Calculated properties

At the r2SCAN+rVV10 level, N8 P4 Pb1 Sn1 in Cm, monoclinic shows a bulk modulus B of 90 GPa.

At the r2SCAN+rVV10 level, Al2 Cd1 S3 Se1 (001) in Pnma, orthorhombic shows a surface energy of 0.21 J m-2.

At the r2SCAN+rVV10 level, Ba1 S4 Sn2 Sr1 in Pc, monoclinic shows an atomic volume of 27.5 Å^3/atom.

At the HSE06 level, Hf2 N2 Po1 in P2$_{1}$/c, monoclinic shows a calculated minimum direct energy gap of 0.78 eV and a bandgap calculated with spin–orbit coupling (SOC) of 0.35 eV.

At the r2SCAN level, Ti3Re23Si3 in R3m shows a formation energy from the elements of -0.14 eV per atom.

At the r2SCAN level, O7 Pb1 Ti3 in R$\bar{3}$, rhombohedral shows a calculated E$_{gap}$ of 2.64 eV.

According to r2SCAN+U, Ga2 Ni1 O4 in P2$_{1}$/m, monoclinic has a calculated E$_{gap}$ of 1.84 eV. Experiment gives Ga2 Ni1 O4 (alloy, Fd-3m) a band gap of 3.8 eV (film, spectroscopic ellipsometry).

According to r2SCAN, B4 Bi2 O10 Sr1 in P$\bar{1}$, triclinic has a volumetric mass density of 5.61 g/cm^3, a decomposition energy ΔE$_{d}$ (compound minus competing phases) of -9 meV/atom and a cohesive energy of 5.89 eV per atom.

According to r2SCAN+rVV10, Cs3 I4 In1 in Im$\bar{3}$m, cubic has a formation energy from the elements of -1.44 eV per atom.

At the r2SCAN level, v$_\text{Pt}^{×}$ in In2 Pt3 in Pmma, orthorhombic shows a total magnetic moment change ΔM upon vacancy formation of 0.00 μB.

According to r2SCAN+rVV10, In1 P2 Tl1 in P$\bar{4}$m2, tetragonal has a bulk modulus B of 63 GPa.

According to HSE06, Ac3Sb2N in Pnma has a calculated E$_{gap}$ of 0.55 eV.

According to r2SCAN, Ni12 Sc1 Ti3 in Im$\bar{3}$m, cubic has a signed spin polarisation of the current (majority +, minority −) of 0.00 %, a lowest Drude plasma frequency in any crystal direction of 2.89 eV, a ħω_p (largest principal component) of 2.89 eV, a ρ$_{0λ}$ of 28.8 10⁻¹⁶ Ω m², a ρλ along the best axis of 28.8 10⁻¹⁶ Ω m² and a resistivity scaling figure of merit ρ$_{0}$ × λ (worst axis) of 28.8 10⁻¹⁶ Ω m².

According to r2SCAN+rVV10, La2Se2S in Pnma has a formation energy from the elements of -2.39 eV per atom.

At the r2SCAN level, Ag1 Cu3 I4 in P$\bar{4}$3m, cubic shows a bulk modulus B of 39 GPa.

According to BEEF-vdW, Ca1 Nd1 Tl2 in P4/mmm, tetragonal (remark: 4f moments left out) has a net magnetic moment μ of 0.00 μB/atom.

At the r2SCAN level, B3 In1 Ta3 in Imma, orthorhombic shows a net magnetic moment μ of 0.00 μB/atom.

According to HSE06, O3 Sn1 Zr1 in P2$_{1}$/c, monoclinic has a calculated minimum direct energy gap of 1.95 eV, a bandgap calculated with spin–orbit coupling (SOC) of 1.89 eV, a volumetric mass density of 6.00 g/cm^3 and a decomposition energy ΔE$_{d}$ (compound minus competing phases) of 35 meV/atom.

According to r2SCAN, Ga1 Pa1 Pt2 in Pnma, orthorhombic (spin polarisation off) has an atomic volume of 18.6 Å^3/atom.

According to r2SCAN+rVV10, Ge2 Mg1 Te3 in P$\bar{3}$m1, trigonal has a bulk modulus B of 54 GPa.

According to r2SCAN, the (3-2-12) surface of CrSn3Ge3Te7 in R3 (slab: large) has a H adsorption energy (r2SCAN) of 0.35 eV, a CO adsorption energy (r2SCAN) of -0.74 eV and an E$_{ads}$(H) − E$_{ads}$(CO) (r²SCAN) of 1.09 eV.

According to r2SCAN, Ag2 Au3 B2 Pt13 in P31m, trigonal has a bulk modulus B of 217 GPa.

According to r2SCAN, B2 Na1 Pd2 in Fddd, orthorhombic has a net magnetic moment μ of 0.00 μB/atom.

According to r2SCAN+rVV10, Ba2W3S8 in P321 has a calculated E$_{gap}$ of 0.86 eV.